| crystal | symmetry | theory | remark | volume [Å³ per atom] | experimental value |
|---|---|---|---|---|---|
| LiFe$_6$Ge$_4$ | R$\bar{3}$m | PET-OMat-S (machine-learned potential) | - | 12.9 | volume 13.13 Å³/atom (diffraction) |
| Yb$_2$SeS | P4/mmm | PET-OMat-S (machine-learned potential) | - | 21.2 | - |
| Mg2InAl3O8 | Cm | MACE-MPA-0 (machine-learned potential) | - | 10.7 | - |
| Nb$_2$AsP | Imm2 | PET-OMat-S (machine-learned potential) | - | 17.0 | - |
| TiV2TaSi4 | Pmm2 | PET-MAD-S 1.6 (machine-learned potential) | doubtful: it relaxed to a cell whose proportions differ from the given one's by over 8% | 14.0 | - |
| ZrHfO$_4$ | Cmmm | MACE-MPA-0 (machine-learned potential) | - | 13.0 | - |
| Mo$_3$Fe$_3$Ge$_2$ | Pmmm | SevenNet-0 (machine-learned potential) | doubtful: it relaxed to a cell whose proportions differ from the given one's by over 8% | 13.8 | - |
| calcium diiodide (CaI$_2$) | P$\bar{3}$m1 | PBE+D3(BJ) | - | 39.3 | - |
| Sn$_2$Ge$_4$Se$_3$Te$_3$ | Cm | PBEsol | - | 25.8 | - |
| Mg2CdZn3O6 | P31m | PBEsol | - | 12.4 | - |
| Te$_5$S$_3$ | Pm$\bar{3}$m | optB88-vdW | - | 27.6 | - |
| W2MoGe6 | C222 | PBE | - | 15.5 | - |
| ε-Au$_3$In | - | SevenNet-l3i5 (machine-learned potential) | - | 19.1 | volume 17.98 Å³/atom (diffraction) |
| Mo$_3$InTe$_3$ | P6$_3$/m | PBEsol | - | 24.3 | - |
| Sb$_2$Se$_2$Te | R3m | PBE+D3(BJ) | - | 27.9 | volume 28.79 Å³/atom (diffraction) |
| HfZrSe$_4$ | P2$_1$/m | PBE | - | 23.5 | - |
| tungsten mononitride (WN) | P6$_3$/mmc | PBE | - | 10.1 | WN (P-6m2): volume 10.23 Å³/atom (diffraction) |
| Hg$_5$Se$_2$Te$_3$ | R3m | PET-MAD-S 1.6 (machine-learned potential) | - | 33.2 | - |
| AsVO$_4$ | Cmcm | LDA | - | 11.0 | - |
| Al3Zn | Pm-3m | PET-MAD-S 1.6 (machine-learned potential) | - | 15.8 | - |
| Na$_2$Bi$_2$S$_3$O | Imm2 | MACE-MPA-0 (machine-learned potential) | - | 22.0 | - |
| CdZnAlGa$_3$O$_8$ | R3m | MACE-MPA-0 (machine-learned potential) | - | 11.1 | - |
| LiIr$_3$ | Imm2 | PBEsol | - | 13.5 | volume 13.57 Å³/atom (diffraction) |
| HfGeSi$_4$N$_8$ | Pm | PET-OMAD-S (machine-learned potential) | - | 11.8 | - |